With GGA-PBEsol, we obtain for HfNb2CN2 (P-3m1) a volume of 11.0 Å³/atom. Calculations on InN<sub>5</sub>Sc<sub>4</sub> (R-3m) with revTPSS (remark: doubtful: it includes the strain energy of another functional's geometry) yield a formation energy of -1.54 eV/atom. Calculations on SiSb2O7 (P63/m) with PBEsol+D3 yield an electron effective mass of 0.43 m_e. With GGA-PBEsol, we obtain for a sheet of NiTe2 a work function of 4.51 eV. Calculations on BiCoO<sub>5</sub>V (P-1) with r2SCAN meta-GGA yield a largest spin moment on one atom of 2.680 μB. Calculations on perovskite CaHfO<sub>3</sub> (+1% (100) biaxial strain) with DFT-LDA yield an electron effective mass of 0.78 m_e. With rev-vdW-DF2, we obtain for HgPbSe<sub>2</sub> (Cm) a formation energy of -0.22 eV/atom. Calculations on Ag<sub>2</sub>Mg (Immm) (-0.75% strain applied along the [001] axis) with EAM (force field) (remark: doubtful: it relaxed to a cell whose proportions differ from the given one's by over 8%) yield an energy relative to the unstrained cell of 0.080 meV/atom and a uniaxial stress, positive in tension of -0.172 GPa. Calculations on AlHfN<sub>3</sub>Zr (P3m1) with r2SCAN+rVV10 yield a density of states within about 0.4 eV of the Fermi level of 0.163 states/eV per atom. Calculations on ZnGe4S5 (I4/mmm) (at 4 GPa) with GGA-PBEsol yield a volume of 17.5 Å³/atom. Calculations on RbSr3AsSe2 (P4/mmm) (-3% biaxial strain in the (001) plane) with vdW-DF-cx yield a volume of 34.0 Å³/atom. Calculations on AlGa<sub>2</sub>N<sub>3</sub> (P3m1) (17% unlike-species pairs, P3m1 ordering) with GGA-PBE (remark: doubtful: it includes the strain energy of another functional's geometry) yield a formation energy of -0.79 eV/atom. With HSE06@PBE, we obtain for AlAs<sub>3</sub>Ga<sub>2</sub> (Imm2) (uniaxial [010] strain of +1.6%, laterally clamped) a computed smallest direct gap of 1.217 eV. With HSE06@PBE, we obtain for PtS<sub>3</sub>SeSn (P3m1) (under biaxial strain of +1.6% in the (0001) plane, other dimensions fixed) a computed band gap of 1.14 eV. Calculations on GaInO<sub>3</sub> (R3c) (under biaxial strain of +3% in the (0001) plane, other dimensions fixed) with GGA-PBE (remark: doubtful) yield a hole mass (harmonic mean over directions) of 1.773 m_e and an energy relative to the unstrained cell of 24.94 meV/atom. Calculations on Ga<sub>2</sub>NP (P-6m2) with PBE+D3(BJ) yield a formation energy of 0.36 eV/atom. Calculations on BaO<sub>6</sub>SnSrTi (F-43m) (under biaxial strain of -4.5% in the (001) plane, other dimensions fixed) with DFT-LDA yield a mean distance to the nearest neighbour of 2.044 Å, a shortest distance from Ba to its first shell of neighbours of 2.684 Å and a longest distance from Ba to its first shell of neighbours of 2.748 Å. Measurements on CuFe (alloy, Fm-3m) find a saturation moment per atom of 1.162 μB (0 K, saturation magnetization). With GGA-PBEsol, we obtain for CuFe (R-3m) a magnetic moment of 1.16 μB/atom. With PBE+D3(BJ), we obtain for Bi<sub>2</sub>Sb<sub>2</sub>SeTe<sub>5</sub> (Cm) a formation energy of -0.19 eV/atom. Calculations on a sheet of GeS (+1.6% uniaxial strain in its plane, at right angles to a shortest lattice vector) with GGA-PBEsol yield an electron effective mass of 0.18 m_e. Calculations on HfSe (P-6m2) with SevenNet-0 (machine-learned potential) yield a lowest optical phonon at the zone centre (negative if imaginary) of 138.5 cm⁻¹. Calculations on WSO6 (P4mm) with revTPSS (remark: doubtful) yield a hole mass (harmonic mean over directions) of 1.433 m_e. With PBEsol+D3(BJ), we obtain for Al<sub>3</sub>GaN<sub>4</sub> (P-43m) a Poisson's ratio (Hill average) of 0.272, a Vickers hardness (empirical estimate) of 16.92 GPa, a longitudinal speed of sound in a polycrystal of 9.444 km/s, a transverse speed of sound in a polycrystal of 5.287 km/s and an elastic Debye temperature of 795.1 K. Calculations on O<sub>3</sub>RuSr (P4/mbm) with GGA-PBEsol yield a formation energy of -1.87 eV/atom.